Calculated properties

With Stillinger-Weber (force field), we obtain for Cd2Hg4STe5 [P3m1] (+1% uniaxial strain along [1-100]) an atomic volume of 32 Å³ per atom.
With PET-OMAD-S (machine-learned potential), we obtain for AlAgSiO₄ [I4̄] an atomic volume of 13 Å³ per atom.
Calculations on η-AuSn4 [Ccce] with r2SCAN+D3(BJ) yield an atomic volume of 25 Å³ per atom. When AuSn4 (Aea2) is measured, the volume is 24.84 Å³/atom (diffraction).
With BLYP, we obtain for Cu₂MgSiSeTe₃ [Cm] (+1.5% biaxial strain in the (001) plane) an atomic volume of 29 Å³ per atom.
Calculations on RhCuAl₆ intermetallic [Fm3̄m] with HSE03 yield an atomic volume of 15 Å³ per atom.
Calculations on ordered AlP₀.₅Sb₀.₅ [Pmc2₁] (at 6 GPa) with WC yield an atomic volume of 23 Å³ per atom.
Calculations on Y₃Au₂In intermetallic [P4/mmm] (+2% biaxial strain in the (100) plane) with GGA-PBEsol yield an atomic volume of 24 Å³ per atom.
With MS0, we obtain for the potassium cadmium indium selenide KCd₂InSe₄ [I4̄2m] (+2% biaxial strain in the (001) plane) (remark: doubtful: it relaxed to a cell whose proportions differ from the given one's by over 8%) an atomic volume of 31 Å³ per atom.
With r²SCAN, we obtain for ZnK₂SiS₄ [I4̄] an atomic volume of 24 Å³ per atom.
With r2SCAN+D3(BJ), we obtain for BiSrAsO₆ [P312] an atomic volume of 14 Å³ per atom.
Calculations on In3Te4 [R-3m] (-1.5% uniaxial strain along [1-100]) with DFT-LDA yield an atomic volume of 29 Å³ per atom.
With HSE, we obtain for La2YScO6 [R3] an atomic volume of 15 Å³ per atom.
Calculations on ZnS [P63mc] (-0.5% uniaxial strain along [1-100]) with HSE yield an atomic volume of 20 Å³ per atom. When unstrained ZnS (16-layer polytype, P63mc) is measured, the volume is 19.78 Å³/atom (diffraction).
Calculations on AlGaCu₂S₂Se₂ [C2] with HSE yield an atomic volume of 20 Å³ per atom.
Calculations on ZnHgSeTe [P3m1] with GGA-PBEsol yield an atomic volume of 28 Å³ per atom.
Calculations on La₄Se₃O₄ [Amm2] with GGA-PBEsol yield an atomic volume of 20 Å³ per atom. In the lab, it shows a volume of 21.19 Å³/atom (diffraction).
With GGA-PBEsol, we obtain for AlGa₃N₂As₂ [Pmm2] an atomic volume of 16 Å³ per atom.
With PET-OMAD-S (machine-learned potential), we obtain for Ru₃CuAl₄ intermetallic [P4/mmm] an atomic volume of 13 Å³ per atom.
With GGA-PBEsol, we obtain for the scandium bismuth sulfide ScBiS₃ [R3c] (+1.6% uniaxial strain along [1-100]) an atomic volume of 23 Å³ per atom.
Calculations on the titanium arsenide TiAs [P6₃/mmc] (+1.5% uniaxial strain along [11-20]) with LAK yield an atomic volume of 18 Å³ per atom.
Calculations on Ca₃SeC₃ [Cmmm] (+0.5% uniaxial strain along [010]) with r²SCAN yield an atomic volume of 21 Å³ per atom.
With Hartree-Fock, we obtain for defect chalcopyrite Al₂CdSe₄ an atomic volume of 28 Å³ per atom. When Al2CdSe4 (I-4) is measured, the volume is 25.20 Å³/atom (diffraction).
With PET-OMat-S+D3(BJ) (machine-learned potential), we obtain for 2H delafossite CuYO₂ an atomic volume of 15 Å³ per atom.
Calculations on chalcopyrite CuBSe₂ with CAM-B3LYP yield an atomic volume of 17 Å³ per atom.